Li2NaAs (Fm-3m) / PBE+D4 / theoretical E_gap: 1.1 eV
α-manganese sesquioxide (Ia-3), +1.5% uniaxial strain along [001], other dimensions held / PBEsol / total magnetic moment per atom: 1.6 μB per atom
GeC7 (P-43m) / PBE+D3(BJ) / harmonic average of the effective mass of holes over crystal directions: 0.352 m₀
CaZrNi6B (P4mm), on the lattice of CaZrPt6B / PBEsol / density of states N(E) averaged over approximately EF ± 0.2 eV: 0.493 states/eV per atom
CsH2SbO4 (P2_1), on the lattice of CsH2PO4 / PBE / theoretical E_gap: 2.8 eV
K2PbSnCl6 (P4/mmm) / PBE / formation energy: -1.4 eV/atom
IrRh2Al3 (C2/m), -3.6% biaxial strain in the (001) plane, other dimensions held / LDA (remark: doubtful: the average over energy may be far from the value at the Fermi level itself, and can even change the other way) / density of states N(E) averaged over approximately EF ± 0.4 eV: 0.255 states/eV per atom
gallium(III) phosphide (GaP) (R-3m), at 12 GPa / GW (G0W0 from PBE) / theoretical smallest direct gap: 1.898 eV [measured: GaP (F-43m) at ambient pressure: smallest direct gap 2.77 eV (298 K, spectroscopic ellipsometry)]
WC (P63mc), -2% biaxial strain in the (0001) plane / PBEsol / atomic volume: 12 Å³/atom [measured: unstrained WC (P-6m2): volume 10.32 Å³/atom (diffraction)]
Sc2Ag2Sn (P4/mbm) / PET-OMat-S (machine-learned potential) / shear modulus (VRH average): 34.62 GPa / polycrystalline Young's modulus (Hill): 90.42 GPa / elastic constant C11: 112.4 GPa / elastic constant C12: 62.88 GPa / elastic constant C13: 59.03 GPa / elastic constant C33: 112.5 GPa
HfZrTa2Si4 (Pmmm) / PET-MAD-S 1.6 (machine-learned potential) / formation energy: -0.3 eV/atom
CsCl-type ScPd / PBEsol / theoretical E_gap: 0.0 eV [measured: band gap 0 eV (CsCl type, a metal, no gap)]
Ga2Al2P3Sb (Pm) / r2SCAN / atomic volume: 22 Å³/atom
WSTe, sheet, +0.5% biaxial strain in its plane / PET-MAD-S 1.6+D3(BJ) (machine-learned potential) / ΔE vs. the undeformed cell: 0.761 meV per atom / mean in-plane 2D stress (positive = tensile): 0.744 N/m
Ba2Mn2As2O (P6_3/mmc) / PBE (remark: not the ground state) / total magnetic moment per atom: 1.4 μB per atom
Ni2CoPd (P4/mmm) / PBE / theoretical density: 9.707 g/cc / mean nearest-neighbour (NN) spacing: 2.500 angstrom / unit cell dimension a: 2.599 angstrom / c: 7.162 angstrom / mean distance d_avg of the 13 nearest atoms from the Ni site: 2.633 angstrom
GaAl2BN4 (P1) / PBEsol (remark: doubtful: the cells may differ in a second way, such as a distortion that only some of them made, so their differences needn't come from the stated change) / harmonic average of the effective mass of holes over crystal directions: 2.111 m₀
SnSi2 (P6/mmm), at 3 GPa / GFN1-xTB (tight binding) / ΔH relative to Imma: 59.97 meV per atom
Si4Ge3C (P-43m), +3% biaxial strain in the (001) plane / PET-MAD-S 1.6 (machine-learned potential) / ΔE vs. the undeformed cell: 16.60 meV per atom / average in-plane stress (tensile positive): 4.777 GPa
InGaAlP3 (Imm2), +2% biaxial strain in the (001) plane / revPBE / theoretical E_gap: 1.2 eV
MnFePd3Co3 (P2/m) / PBEsol / theoretical E_gap: 0.0 eV
AgInSe2 (P3m1) / PBEsol / D(EF): 0.208 states/eV per atom / shear modulus (VRH average): 9.96 GPa / polycrystalline Young's modulus (Hill): 28.05 GPa / elastic constant C11: 67.42 GPa / elastic constant C12: 51.32 GPa / elastic constant C13: 36.10 GPa
Mg3CdTe4 (P-43m), +3.38% shear strain between [001] and [110] / PET-OMat-S (machine-learned potential) / ΔE vs. the undeformed cell: 2.008 meV per atom / stress in shear: 0.563 GPa
lutetium tantalate (LuTaO4) (P-4m2) / PBEsol / lowest zone-center optical phonon frequency (negative if imaginary): -144.8 1/cm / average high-frequency dielectric constant: 5.831 / isotropically averaged refractive index n(λ → ∞): 2.415 / birefringence (ne − no): -0.279 [measured: LuTaO4 (M'-type fergusonite, P2/a, P2/c): electronic permittivity 4.18 (ceramic, 300 K, infrared reflectivity fit)]
GaAl5N6 (R3) / AM05 / atomic volume: 11 Å³/atom
elemental silver (Ag) (Fm-3m) / GFN1-xTB (tight binding) / shear modulus (VRH average): 21.69 GPa / polycrystalline Young's modulus (Hill): 61.16 GPa / elastic constant C11: 131.3 GPa / elastic constant C12: 104.0 GPa / elastic constant C44: 29.62 GPa / polycrystalline Poisson's ratio ν (Hill average): 0.410 [measured: shear modulus 30.3 GPa (fcc), Young's modulus 81 GPa, C11 120 GPa (fcc, single crystal, 298 K), C12 93.4 GPa (fcc, 298 K), C44 45.4 GPa (fcc, single crystal, 298 K, adiabatic), Poisson's ratio 0.37 (fcc, annealed)]
double perovskite Sr2AlSbO6, at 15 GPa / HSE06@PBE / theoretical E_gap: 4.6 eV
AuBiS2 (P3m1) / RPBE / density of states N(E) averaged over approximately EF ± 0.2 eV: 0.264 states/eV per atom / average band velocity magnitude at EF: 5.314 10⁵ m/s
WMo3Ru12 (Pmm2), -1% uniaxial strain along [001] / PBEsol / atomic volume: 14 Å³/atom
MnSiCO (Cm), +1.5% biaxial strain in the (001) plane, other dimensions held / revTPSS / effective mass of electrons: 1.16 m₀
Sr6GaAs5 (P6_3/mcm) / PET-OMAD-S (machine-learned potential) (remark: without LO-TO splitting) / maximum zone-center phonon frequency (no LO-TO splitting): 276 1/cm
YAl2GaO6 (R3) / r2SCAN / atomic volume: 10 Å³/atom